First-principles data

When SnSi₅C₆ in C2 is calculated with HSE06@PBE, the calculated direct gap Eg,dir is 2.352 eV.

When CdSnF6 in R-3 is calculated with DFT-PBE, the calculated direct gap Eg,dir is 3.857 eV.

When In3GaP4 in Pmm2 (+3% biaxial strain in the (001) plane, other dimensions held) is calculated with HSE06@PBE, the calculated direct gap Eg,dir is 1.097 eV. Experiment gives In0.75Ga0.25P (P63mc) a band gap of 1.6 eV (nanostructure, 10 K, photoluminescence assigned to band-to-band emission).

When Ba2CeTiO6 in P4/mmm is calculated with DFT-PBEsol, the calculated direct gap Eg,dir is 2.102 eV.

We ran SCAN on Ca2TiSnO6 in I4/m and found that its calculated direct gap Eg,dir is 3.826 eV.

When CuPt-ordered GaAlAs₂ (uniaxial strain ε = +3% along [0001]) is calculated with GW (G₀W₀@PBE), the calculated direct gap Eg,dir is 1.277 eV.

We ran vdW-DF on In₂Ga₂SSe₃ in P3m1 (-3% (0001) biaxial strain, out-of-plane dimension fixed) and found that its calculated direct gap Eg,dir is 1.124 eV.

We ran DFT-PBE on GeSnO4 in I41md and found that its calculated direct gap Eg,dir is 0.807 eV.